Computed values

At the DFT-r2SCAN level, BaCa₃Au in Pm-3m shows an atomic volume of 41.1 A^3/atom.

At the DFT-r2SCAN level, PuOSe in P4/nmm shows an atomic volume of 17.6 A^3/atom.

According to DFT-r2SCAN, Ca₄CdO₅ in C2/m has an atomic volume of 13.6 A^3/atom.

At the DFT-r2SCAN level, HfRu₄Al₃ in Pmmm shows an atomic volume of 14.2 A^3/atom.

At the r²SCAN+rVV10 level, Li(NH₃)B₃H₈ in Cc shows an atomic volume of 8.4 A^3/atom. In experiments on Li(NH3)B3H8 (Cc), the volume is 9.41 Å³/atom (200 K, diffraction).

According to r²SCAN+U, SrMn₂O₄ in Pbcm has an atomic volume of 11.9 A^3/atom.

At the r²SCAN+rVV10 level, C₆H₄N₂Se in P2₁/c shows an atomic volume of 11.7 A^3/atom. When it is measured, the volume is 12.63 Å³/atom (291 K, diffraction).

At the DFT-r2SCAN level, YSc₂Pd₃ in P4/mmm shows an atomic volume of 19.0 A^3/atom.

At the r²SCAN+rVV10 level, La₄AuPTe₂ in P2/m shows an atomic volume of 31.2 A^3/atom.

According to DFT-r2SCAN, YCo2NiGa4 in R-3m has an atomic volume of 15.1 A^3/atom.

According to DFT-r2SCAN, Na3PaF7 in Cm has an atomic volume of 15.2 A^3/atom.

According to r²SCAN+rVV10, Cs₃AgMg₂Br₈ in P-3m1 has an atomic volume of 36.0 A^3/atom.

At the DFT-r2SCAN level, Tb2Mo3Si4 in P21/c shows an atomic volume of 16.8 A^3/atom.

At the DFT-r2SCAN level, Cu6Au5Zn in Immm shows an atomic volume of 14.2 A^3/atom.

At the DFT-r2SCAN level, BaPdIn2Si in I4mm shows an atomic volume of 24.4 A^3/atom.

At the DFT-r2SCAN level, Ag₆InO₈Cl in Fm-3m shows an atomic volume of 14.8 A^3/atom.